Simulation summary

| Compound | Space group | Case | Theory | Remark | Result | experiment |
|---|---|---|---|---|---|---|
| SnSi₃CGe₃ | Cm | - | PET-MAD-S 1.6 (machine-learned potential) | - | lowest optical phonon at the zone centre (negative if imaginary) 85.70 cm⁻¹ | - |
| HfZrSi₂O₈ | Pm | - | DFT (PBEsol) | doubtful | hole mass (harmonic mean over directions) 3.033 m_e | - |
| C36 NbCo₂ | P6₃/mmc | under 10 GPa pressure | DFT (r2SCAN) | - | volume 11.9 Å³ per atom | NbCo2 (Fd-3m) at ambient pressure: volume = 12.95 Å³/atom (diffraction) |
| CdGeO₂Br₂ | Pmm2 | - | DFT-LDA | - | volume 18.1 Å³ per atom | - |
| Ge₂SSe | - | freestanding sheet, uniaxial ε = +4% along the shortest lattice translation | DFT (PBEsol) | - | ionization potential 4.51 eV | - |
| Ga₄TeSeS₂ | P3m1 | - | DFT-LDA | - | bulk modulus 38 GPa | - |
| ScYO₃ | P3m1 | - | SevenNet-0 (machine-learned potential) | - | volume 12.7 Å³ per atom | - |
| Co₃Pt₃Al₂ | Fmmm | AFM, alternating (001) planes | WC | doubtful: it includes the strain energy of another functional's geometry | energy relative to the ferromagnetic start 20.85 meV per Co atom | - |
| La₂TiNiO₆ | P4/mmm | - | LDA+U | doubtful | net moment 0.19 μB per atom | - |
| Lu₂ScInN₄ | I4̄m2 | biaxial ε∥ = -0.75%, (110) plane | MACE-MPA-0 (machine-learned potential) | - | volume 12.5 Å³ per atom | - |
| InGa₂Sb₃ | C222₁ | - | MACE-MPA-0 (machine-learned potential) | - | volume 31.8 Å³ per atom | - |
| L10 NiFe | P4/mmm | biaxial ε∥ = -3%, (001) plane | DFT (r2SCAN) | - | density of states within about 0.2 eV of the Fermi level 0.539 states/eV per atom; mean Fermi velocity 5.585 10⁵ m/s; spin polarisation near the Fermi level -51.07 %; largest spin moment on one atom 2.836 μB; energy relative to the unstrained cell 20.78 meV/atom; mean in-plane stress, positive in tension -10.39 GPa | unstrained Fe0.5Ni0.5 (alloy, Fm-3m): ordered moment = 2.54 μB (single crystal, for Fe, 300 K, disordered, neutron scattering) |
| α-aluminum | - | - | DFT (r2SCAN) | - | density of states within about 0.2 eV of the Fermi level 0.358 states/eV per atom | - |
| sulfur (S) | P3₁21 | - | DFT (PBEsol) | doubtful | lowest optical phonon at the zone centre (negative if imaginary) 109.4 cm⁻¹ | - |
| NbTaSi₂ | P4/mmm | - | DFT (PBEsol) | - | density of states within about 0.2 eV of the Fermi level 0.654 states/eV per atom; mean Fermi velocity 5.557 10⁵ m/s | - |
| platinum ditelluride (PtTe₂) | P3̄m1 | - | vdW-DF | doubtful: it relaxed to a cell whose proportions differ from the given one's by over 8% | density of states within about 0.2 eV of the Fermi level 0.386 states/eV per atom | - |
| Ga₂PAs | Cm | biaxial ε∥ = -1%, (100) plane | DFT-LDA | - | theoretical smallest direct gap 1.101 eV | GaP0.5As0.5 (alloy, F-43m): smallest direct gap = 2.04 eV (polycrystal, 1e+17 carriers per cm³, 300 K, electroreflectance) |
| CdZnTe₂ | R3m | - | DFT (PBE) | - | volume 32.8 Å³ per atom | - |
| Cd₃BiSb | Cmme | - | PET-OMAD-S (machine-learned potential) | - | volume 31.2 Å³ per atom | - |
| EuAu₃ | Fm3̄m | - | DFT-LDA | - | mean Fermi velocity 2.732 10⁵ m/s; largest spin moment on one atom 6.545 μB | - |
| NbMoCSi | R3m | -3.6% biaxial strain in the (11-20) plane, other dimensions held | DFT (PBEsol) | - | density of states within about 0.2 eV of the Fermi level 0.798 states/eV per atom; mean Fermi velocity 3.731 10⁵ m/s; energy relative to the unstrained cell 57.57 meV/atom; mean in-plane stress, positive in tension -20.87 GPa | - |
| SnSi₄Ge₅ | R3m | biaxial ε∥ = -0.75%, (0001) plane | MACE-MPA-0 (machine-learned potential) | - | energy relative to the unstrained cell 1.116 meV/atom; mean in-plane stress, positive in tension -1.041 GPa | - |
| YHfCu2Si4 | P4mm | - | DFT (PBEsol) | - | theoretical band gap 0.00 eV | - |
| NaSbTe₂ | R3̄m | +1.2% uniaxial deformation along [0001] | DFT (PBEsol) | - | energy relative to the unstrained cell 0.325 meV/atom; uniaxial stress, positive in tension 0.364 GPa | - |